First-principles data

We ran DFT-r2SCAN on Zr4FeCo (space group I422) and found that its bulk elastic modulus is 110 GPa.
We ran DFT-HSE06 on Cu4MnSe4 (space group I-42m) and found that its calculated band-gap energy is 0.00 eV.
When the (01-12) surface of delafossite CuAlO2 (space group R-3m) is calculated with the study of adsorption in HSE06+D4 (starting from r²SCAN's structures), the ΔE_ads(OH) at the HSE06-D4 level is 0.78 eV.
When NiIrO4 (space group P2/c) is calculated with DFT-r2SCAN, the bulk elastic modulus is 164 GPa.
We ran DFT-r2SCAN on Ir2Te2Zr7 (space group Imm2, orthorhombic) (spin polarization neglected) and found that its mass density is 8.68 g cm⁻³, its cohesive energy E_c is 6.12 eV/atom and its density of states at the Fermi level is 0.878 per eV per atom.
We ran r²SCAN+rVV10 on As4In2SnZn (space group I-42m, tetragonal) and found that its mass density is 5.58 g cm⁻³, its formation energy ΔE_cp relative to the most competing phases is 6 meV per atom and its cohesive energy E_c is 3.13 eV/atom.
When a calcium substitutional on yttrium in strontium yttrium oxide (space group Pnma, orthorhombic) is calculated with the study of a defect (r²SCAN, against HSE06's band edges, with one trapped carrier's self-interaction removed), the dopant formation energy at mid-gap is -0.39 eV.
When Mn3Co4Al (space group Im-3m) is calculated with DFT-r2SCAN, the current spin polarization (I_maj − I_min)/(I_maj + I_min) is 88 %, the minimum directional plasma frequency is 4.04 eV, the maximum directional plasma frequency ω_p,max is 4.04 eV, the resistivity–MFP product is 12.0 10⁻¹⁶ Ω m², the best-axis resistivity scaling figure of merit ρ_0 × λ is 12.0 10⁻¹⁶ Ω m² and the (ρλ)_max (worst axis) is 12.0 10⁻¹⁶ Ω m².
We ran DFT-r2SCAN on Ga5Ir6Mg (space group Cmmm, orthorhombic) and found that its ΔE_f is -0.51 eV/atom.
When the (100) surface of Ti2Rh6B (space group Fm-3m) is calculated with DFT-r2SCAN, the surface energy σ is 2.56 J/m².
When the (0 1 0) surface plane of holmium tritelluride (space group Cmcm, orthorhombic) is calculated with r²SCAN+rVV10, the surface energy σ is 0.19 J/m².
When LiGeTe2 (space group P-1) is calculated with r²SCAN+rVV10, the mass density is 4.91 g cm⁻³, the formation energy ΔE_cp relative to the most competing phases is -7 meV per atom and the cohesive energy E_c is 3.16 eV/atom. In experiments on LiGeTe2 (triclinic), the density is 4.9 g/cm³ (X-ray density).
We ran r²SCAN+rVV10 on AlN2Zr3 (space group P6_3/mmc, hexagonal) (remark: the magnetic order is undecided) and found that its net spin moment is 0.07 μB per atom.
When the (0 1 0) surface plane of Na2S2Zn (space group Ibam, orthorhombic) is calculated with r²SCAN+rVV10, the electron affinity E_ea calculated with a semilocal XC functional is 1.81 eV and the ionisation potential from a semi-local functional is 4.90 eV.
We ran r²SCAN+rVV10 on InMgPt (space group Pnma, orthorhombic) and found that its net spin moment is 0.00 μB per atom.
We ran r²SCAN0 on O28RuSi7Y8 (space group Cm, monoclinic) and found that its mass density is 4.23 g cm⁻³.
When Cu16Zn7MnSn8Se24S8 (space group P1) is calculated with DFT-r2SCAN, the modulus of rigidity is 27 GPa and the elastic modulus (E) is 72 GPa.
When a tin substitutional on tellurium in zinc-blende magnesium telluride is calculated with r²SCAN+rVV10, against HSE06's band edges, the depth of the donor charge transition level from the CBM is 2.43 eV, the acceptor ionisation energy (E_A − E_V) is 1.96 eV and the energy separation between the deepest defect level and the nearest band edge is 1.37 eV.
When the (1 0 2) surface plane of AgCu2SbTe4 (space group I-42m, tetragonal) is calculated with r²SCAN+rVV10, the surface energy σ is 0.40 J/m².
When Sr16V7MoO32 (space group P-1) is calculated with r²SCAN+U, the V/N is 13.4 Å³ per atom.
When the (0 0 1) surface plane of B6Rh8Sr3 (space group Fmmm, orthorhombic) is calculated with RPA, on RPBE's structures, the CO adsorption energy (RPA) is -1.74 eV.
We ran PBEsol ΔSCF, scaled to measurement on yttrium disulfide (space group C2/m, monoclinic) and found that its est. first 4f-to-5d transition energy of Ce(III) in absorption is 2.70 eV.
We ran optB86b-vdW on Ca8N2Sn (space group Immm, orthorhombic) and found that its net spin moment is 0.00 μB per atom.
We ran r²SCAN+rVV10 on the (0 3 1) surface plane of Ga4La2Sc3 (space group P2_1/c, monoclinic) and found that its WF is 3.44 eV.
We ran DFT-r2SCAN on the (0 1 0) surface plane of B2Mo2Rh (space group Pnnm, orthorhombic) and found that its surface energy σ is 2.81 J/m².
When cubic hafnium pyrovanadate (space group Pa-3, cubic) is calculated with r²SCAN+U, the mass density is 3.73 g cm⁻³ and the formation energy ΔE_cp relative to the most competing phases is -39 meV per atom.
We ran DFT-r2SCAN on the (4 1 1) surface plane of GaNb5Sb2 (space group I4/mcm, tetragonal) and found that its WF is 4.04 eV.
We ran r²SCAN+rVV10 on α-titanium (space group P6_3/mmc, hexagonal) and found that its net spin moment is 0.00 μB per atom.
When BiOsSb14Te24 (space group Cm, monoclinic) is calculated with r²SCAN+rVV10, the bulk elastic modulus is 31 GPa.
When the (1 0 3) surface plane of B2Ni5Zr (space group Immm, orthorhombic) is calculated with DFT-r2SCAN (remark: on (103), N next to Zr, H to Ni and Zr), the r2SCAN activation energy for dissociation of adsorbed NH3 is 0.85 eV and the NH3 dissociation TS energy (r2SCAN) is -0.429 eV.
When As4Tc (space group P-1, triclinic) is calculated with DFT-HSE06, the calculated minimum direct band gap is 1.08 eV and the bandgap calculated with spin–orbit coupling (SOC) is 0.67 eV.
When La2SbTe3 (space group P4/nmm, tetragonal) is calculated with r²SCAN+rVV10, the net spin moment is 0.00 μB per atom.